Simulation summary

SOGGA gives γ-copper iodide (space group F-43m) an enthalpy of formation of -0.26 eV atom⁻¹. As measured, CuI (F-43m) has a formation enthalpy of -67.8 kJ/mol, or -0.351 eV/atom (marshite, 298 K).
vdW-DF2 gives B20 cobalt monosilicide (space group P2_13) (ε_[111] = +1.5%, uniaxial) (remark: without LO-TO splitting) a highest Γ-point phonon frequency of 389 cm^-1. Experiment gives unstrained CoSi (B20 cubic, P213) a highest zone-centre phonon of 423.4 cm⁻¹ (single crystal, 40 K, inelastic neutron scattering).
HSE06 gives FrSe2Y (space group R-3m) (ε_[11-20] = -0.8%, uniaxial) a volume per atom of 33.2 Å3/atom.
r2SCAN gives CNbTi2 (space group C2/m) a lowest zone-center optical phonon frequency (negative if imaginary) of 61.09 cm^-1.
PBEsol predicts that As2Ba3N8O6P4 (space group P-1) (ε_[001] = -1.2%, uniaxial) has a lowest zone-center optical phonon frequency (negative if imaginary) of 51.20 cm^-1, a one-third of the trace of the high-frequency dielectric tensor of 4.043 and an isotropically averaged refractive index n(λ → ∞) of 2.011.
r2SCAN predicts that Pt4SSe3 (space group I-42m) has an enthalpy of formation of -0.41 eV atom⁻¹.
r2SCAN gives HfS6Se2Sn3 (space group R-3m) a volume per atom of 24.6 Å3/atom.
PBEsol predicts that GeNb2SiTa2 (space group P4mm) has a density of states N(E) averaged over approximately EF ± 0.2 eV of 0.494 states/eV per atom, a Drude plasma energy ħω_p averaged over directions of 4.503 eV, an intraband plasma frequency ωp (E ∥ ab) of 5.028 eV, an intraband plasma energy for polarisation parallel to the c axis of 3.203 eV, an orientation-averaged ρλ product of 13.60 10⁻¹⁶ Ω m² and an in-plane ρλ product of 11.52 10⁻¹⁶ Ω m².
r2SCAN predicts that PbS2Sn (space group R-3m) has a volume per atom of 25.6 Å3/atom.
BEEF-vdW predicts that CSi2Sn (space group Fmm2) (+3% (010) biaxial strain) has a volume per atom of 20.0 Å3/atom.
r2SCAN-L predicts that Pd2Ta (space group Cmcm) (-0.8% (001) biaxial strain) (remark: doubtful) has an E(ε) − E(0) of 2.985 meV per atom and an average of the two in-plane principal stresses (tension taken as positive) of -3.640 GPa.
r2SCAN gives CaAlInO4 (space group P21/m) a one-third of the trace of the high-frequency dielectric tensor of 3.475 and an isotropically averaged refractive index n(λ → ∞) of 1.864.
PBEsol gives CdPb4Se2Te3 (space group C2/m) a volume per atom of 30.2 Å3/atom.
MS0 predicts that Si5Zr3 (space group P-62m) has an enthalpy of formation of -0.42 eV atom⁻¹.
r2SCAN-L gives Au2BaCaP2 (space group P-3m1) an enthalpy of formation of -0.95 eV atom⁻¹.
r2SCAN predicts that NbPd2Ta (space group P4mm) (keeping the TaVPd2 lattice) (remark: without LO-TO splitting) has a highest Γ-point phonon frequency of 244 cm^-1.
AM05 predicts that CuIr4Pd5 (space group P2/m) has a computed bandgap of 0.00 eV.
r2SCAN gives Cu2S2SnTe2Zn (space group Fmm2) (under an applied pressure of 4 GPa) a cell parameter a of 7.913 angstrom, a b of 8.092 angstrom, a c lattice constant of 11.33 angstrom, a crystallographic density Dx of 5.772 g/cm^3, a ⟨dNN⟩ of 2.370 angstrom and a smallest first-neighbour distance of zinc of 2.338 angstrom.
r2SCAN predicts that Cu2NiSc3 (space group Cmmm) (-3% (001) biaxial strain) has a cell parameter a of 4.406 angstrom, a b of 13.16 angstrom, a c lattice constant of 3.312 angstrom, a crystallographic density Dx of 5.543 g/cm^3, a ⟨dNN⟩ of 2.726 angstrom and a smallest first-neighbour distance of copper of 2.741 angstrom.
rev-vdW-DF2 gives AlCo3Mn2 (space group Cmmm) a magnetic moment of 1.34 μB per atom.
HSEsol predicts that MoNb4 (space group I4/m) (+0.5% (001) biaxial strain) has a volume per atom of 17.0 Å3/atom.
optPBE-vdW predicts that YZn5 (space group F-43m) has a volume per atom of 18.0 Å3/atom. Experiment gives YZn5 (P6/mmm) a volume of 17.00 Å³/atom (diffraction).
r2SCAN gives kutnohorite C2CaMnO6 a largest single-site spin moment (m_max) of 4.435 μ_B.
HSE06 predicts that CoIr3Nb2 (space group R-3m) (remark: doubtful: the cell isn't fully relaxed) has a lowest zone-center optical phonon frequency (negative if imaginary) of -89.69 cm^-1.